crystal & symmetry & system & experiment & functional & remark & result \\
\hline
GeSSe & - & sheet & - & DFT-PBE & - & mean nearest-neighbor separation 2.475 angstrom; thickness d from the bottommost to the topmost atom 3.124 angstrom; lattice parameter a 3.534 angstrom; b-axis length 18.35 angstrom; average distance from the Ge site to its 6 nearest neighbors 2.507 angstrom \\
trigonal MgZnO$_{2}$ & P3m1, trigonal & ordered P3m1 structure with 17% unlike-atom pairs & - & MACE-MPA-0 (machine-learned potential) & - & mean atomic volume 12.3 Å^3/atom \\
monoclinic YScAl$_{2}$N$_{4}$ & P2/m, monoclinic & - & - & RPBE & - & theoretical smallest direct gap 0.770 eV \\
monoclinic Ge$_{4}$SSe$_{3}$ & Pm, monoclinic & (001)-plane biaxial strain: +2%, cell clamped out of plane & - & DFT (LDA) & - & average electron effective mass 0.25 mₑ \\
trigonal NbWCN & P3m1, trigonal & (0001)-plane biaxial strain: -1.2% & - & PET-OMAD-S (machine-learned potential) & - & E$_{strain}$ 5.512 meV/atom; mean in-plane normal stress in the tension-positive convention -7.035 GPa \\
trigonal SnPtS$_{4}$ & P$\bar{3}$m1, trigonal & (0001)-plane biaxial strain: +2%, cell clamped out of plane & - & DFT (LDA) & - & average electron effective mass 0.38 mₑ \\
rhombohedral CaB$_{2}$SnO$_{6}$ & R$\bar{3}$, rhombohedral & under 3 GPa pressure & CaB2SnO6 (R-3) at ambient pressure: volume = 10.96 Å³/atom (diffraction) & PBEsol+D3(BJ) & - & mean atomic volume 10.7 Å^3/atom \\
rock-salt CsCl & Fm-3m & on the lattice of CsBr & unstrained CsCl (Pm-3m): band gap = 8.3 eV & rSCAN & - & theoretical VBM–CBM gap 5.12 eV \\
rhombohedral SnGe$_{4}$SeTe$_{4}$ & R3m, rhombohedral & (0001)-plane biaxial strain: +1.2% & - & rVV10 & doubtful & average electron effective mass 0.26 mₑ \\
PtNiSi2 & Pmc21 & -1% biaxial strain in the (010) plane & - & DFT-PBEsol & - & D(E) averaged from about 0.2 eV below to about 0.2 eV above E$_{F}$ 0.249 states/eV per atom \\
monoclinic B$_{3}$AlP$_{2}$As$_{2}$ & Cm, monoclinic & - & - & PET-OMat-S (machine-learned potential) & - & elastic-constant Debye temperature T$_{D}$ 620.2 K \\
tetragonal SrCaTiSnO$_{6}$ & I$\bar{4}$, tetragonal & (100)-plane biaxial strain: -1.5%, cell clamped out of plane & - & PET-OMat-S (machine-learned potential) & - & E$_{strain}$ 7.086 meV/atom; mean in-plane normal stress in the tension-positive convention -6.220 GPa \\